DFT results

With rev-vdW-DF2, we obtain for hexagonal zinc tin nitride (ZnSnN2) (P-6m2, no. 187) (remark: doubtful) a mean magnitude of the group velocity on the Fermi surface of 2.818 10⁵ m/s.
When unstrained La2O3 (Ia-3) is measured, the volume is 18.62 Å³/atom (diffraction). Calculations on hexagonal La2O3 (P-3m1) (-3% biaxial strain in the (0001) plane) with PBEsol yield a volume per atom of 16 A^3/atom.
Calculations on tetragonal AlPbS2F (P4/mmm, no. 123) with PBEsol yield a computed bandgap energy of 0.2 eV.
With PBE+D3, we obtain for Ga2AlNAs2 (P3m1) (remark: doubtful: it includes the strain energy of another functional's geometry) a formation energy of -0.2 eV atom⁻¹.
In experiments on CdSiO3 (P21/c) at ambient pressure, the volume is 12.62 Å³/atom (293 K, diffraction). With PBE, we obtain for monoclinic CdSiO3 (C2/m, no. 12) (at a pressure of 6 GPa) a volume per atom of 11 A^3/atom.
With PBE, we obtain for Al4SbAs3 (P-43m) (on the lattice of Ga4SbAs3) a modulus of rigidity (Hill average) of 36.15 GPa, a Young's modulus (Voigt–Reuss–Hill average) of 89.99 GPa, a c11 of 92.69 GPa, a c12 of 41.76 GPa and a c44 of 45.72 GPa.
Calculations on rhombohedral perovskite AlBiO3 (-1.2% strain applied along the [0001] axis) with PBEsol yield a harmonic average of the effective mass of holes over crystal directions of 1.376 m_e, a strain-induced change in total energy of 1.191 meV per atom and a uniaxial tensile stress (negative in compression) of -2.644 GPa.
Calculations on monoclinic PbSiCl6 (C2, no. 5) with LAK yield a computed bandgap energy of 4.0 eV.
Calculations on tetragonal Nb2Ru2CN3 (I4/mmm, no. 139) (at a pressure of 10 GPa) with r²SCAN yield a unit-cell edge length a of 4.319 angstrom, a unit-cell edge length c of 8.667 angstrom, a crystal density of 9.078 g/cc, a mean NN distance of 2.143 angstrom and a mean bond length between the Ru site and its 6 nearest neighbours of 2.162 angstrom.
Calculations on trigonal scandium yttrium nitride (Sc2YN3) (P-3m1, no. 164) with PW91 yield a volume per atom of 13 A^3/atom.
With LDA, we obtain for tetragonal Sc-Pd-Al compound Sc2Pd3Al3 (P-4m2, no. 115) (+0.75% biaxial strain parallel to (001)) a computed bandgap energy of 0.0 eV.
Calculations on LaGe2 (I4/mmm) with PBE (remark: doubtful: it includes the strain energy of another functional's geometry) yield a formation energy of -0.4 eV atom⁻¹.
As measured, Cu (Fm-3m) has a volume of 11.81 Å³/atom (diffraction). Calculations on hcp Cu with MEAM (force field) yield a volume per atom of 12 A^3/atom.
Calculations on trigonal indium aluminum nitride (InAlN2) (P3m1, no. 156) (+1.5% strain applied along the [0001] axis) with PBEsol yield a harmonic average of the effective mass of holes over crystal directions of 0.358 m_e, a strain-induced change in total energy of 2.319 meV per atom and a uniaxial tensile stress (negative in compression) of 3.910 GPa.
Calculations on rhombohedral AlGaScInO6 (R3, no. 146) with SevenNet-0 (machine-learned potential) yield a formation energy of -2.5 eV atom⁻¹.
Calculations on monoclinic Sn3SiO8 (P2, no. 3) with PBEsol yield a mean bond length between the Si site and its 6 nearest neighbours of 1.831 angstrom.
Calculations on Pt3Se2Te4 (C2/m) (C2/m order with 39% unlike pairs) with PBE+D3(BJ) yield a density of states within about 0.2 eV of the Fermi energy of 0.379 states/eV per atom and an energy per atom referenced to the Cm atomic arrangement of 15.87 meV per atom.
With GW (G0W0@PBE), we obtain for trigonal gallium aluminum arsenide (Ga2AlAs3) (P3m1, no. 156) (+0.8% biaxial strain parallel to (0001)) a computed bandgap energy of 1.0 eV.
As measured, GaN (P63mc) has an electronic permittivity of 5.35 (wurtzite, high-frequency) and a refractive index of 2.33. Calculations on wurtzite GaN (P63mc) with PBEsol yield a lowest optical-branch frequency at the BZ center (negative for an imaginary mode) of 136.7 cm⁻¹, an average high-frequency dielectric constant of 5.903 and a static refractive index n(0) averaged over directions of 2.430.
Calculations on WReS2Se2 (P3m1) with PBE+D3(BJ) yield a crystal density of 8.880 g/cc, a mean NN distance of 2.451 angstrom, a unit-cell edge length a of 3.224 angstrom, a unit-cell edge length c of 24.60 angstrom and a mean bond length between the W site and its 6 nearest neighbours of 2.500 angstrom.
Calculations on trigonal AlBN2 (P3m1, no. 156) (-2% biaxial strain parallel to (0001)) with PBEsol yield an electron effective mass of 0.49 m_e.
Calculations on Ge3Si5 (Cm) (+3% biaxial strain in the (100) plane) with PET-OMat-S (machine-learned potential) yield a strain-induced change in total energy of 19.11 meV per atom and an average in-plane stress (σ_xx + σ_yy)/2 (tensile > 0) of 4.339 GPa.
Calculations on hexagonal Mn-Co-In compound MnCo4In (P63mc, no. 186) with PBE yield a formation energy of 0.1 eV atom⁻¹.
Calculations on tetragonal Ti-Ru-Ni compound Ti4Ru5Ni (P4/mmm, no. 123) with PET-OMat-S (machine-learned potential) yield a volume per atom of 14 A^3/atom.